DFT results

Ti2Nb2WRu3 (P4mm, No. 99) (ordered P4mm structure with 17% unlike-atom pairs) was studied in HSE12s, where its density of states within about 0.4 eV of the Fermi level equals 0.376 states/eV per atom.

Within HSE06, NbCo4Al (F-43m) is found to have a volume of 12 Å³/atom.

Within WC, Ba3In2O6 (I4/mmm) (-0.8% biaxial strain in the (001) plane) is found to have a theoretical smallest direct gap of 1.533 eV.

β-indium monoselenide (external pressure of 2 GPa) was studied in r2SCAN+D3(BJ), where its theoretical band gap equals 0.9 eV. As measured, InSe (P63/mmc) at ambient pressure has a band gap of 1.34 eV (single crystal, 17 K, optical absorption edge).